Computed values

Y3Ni2Zn (P4/mmm), (101) surface, 12.9 Å film / HSE06 / computed Eg 0.00 eV
Fe4Pt2Pd3 (C2/m), (100) surface, 12.0 Å film / EAM (force field) / E_surf 2.31 J m-2
Nb2B3 (No. 15), Al(B) (site 1 of 3), on 1 of 30 sublattice sites / HSE12 / D(E) averaged from about 0.4 eV below to about 0.4 eV above EF 0.226 states/eV per atom
Ga2Al3P5 (Cm) / GFN1-xTB (tight binding) / cell volume per atom 21.8 Å³/atom
Mg2Cd4S5Se (No. 8), Al(Cd) (site 2 of 4), on 1 of 12 sublattice sites / HSE06 (remark: doubtful: it includes the strain energy of another functional's geometry) / energy of substitution 0.57 eV
BaAg2AlSe4 (100) (No. 23), d_slab = 10.4 Å / r2SCAN+SOC (remark: doubtful: a label or description may not fit the structure that was computed) / D(E) averaged from about 0.2 eV below to about 0.2 eV above EF 0.422 states/eV per atom
Pr2Fe2O3Se2 (No. 139) / PBEsol (remark: doubtful) / unit cell dimension c 17.91 angstrom; vs measured: c = 18.448 Å (powder, 295 K, X-ray Rietveld refinement)
Ba2Mn2AlIn5 (No. 139) / HSE06 (remark: not the ground state) / computed Eg 0.00 eV
YRh3Cu2 (No. 191), Cu(Rh)^0, simulation box of 36 atoms / r2SCAN+rVV10 / D(E) averaged from about 0.4 eV below to about 0.4 eV above EF 0.826 states/eV per atom
TaNi2Si2 (No. 69) / SG4 / D(E) averaged from about 0.4 eV below to about 0.4 eV above EF 0.508 states/eV per atom
Cu2ZnO4 (C2/c), neutral Zn-on-Cu antisite, 28-atom cell / TPSS / computed E_LUMO − E_HOMO 0.174 eV
Hf2FePdCu2Al2 (Pmm2), neutral Al vacancy, 32-atom cell / PBEsol / D(E) averaged from about 0.4 eV below to about 0.4 eV above EF 0.587 states/eV per atom / net spin magnetic moment per cell 0.000 μB / maximum spin magnetic moment on a single atom 1.285 μB
AuCu (R-3m), (11-20) surface, 12.7 Å film / r²SCAN / mean distance to the closest neighbouring atom 2.626 angstrom / separation of the film's two opposite outermost atomic planes 11.28 angstrom / minimum interatomic distance 2.521 angstrom
InMnTiS3 (Cmcm), neutral In interstitial, 36-atom cell, from the pure elements / PBEsol (remark: not the ground state) / ΔEf 1.81 eV
MgMnBi2S4Cl2 (C2/m) / DD-r2SCANH (remark: not the ground state) / computed maximum gap around the Fermi energy 2.548 eV / computed E_LUMO − E_HOMO 2.548 eV / maximum spin magnetic moment on a single atom 4.545 μB
ThZn4 (100) (No. 139), d_slab = 6.3 Å / HSEsol / computed Eg 0.00 eV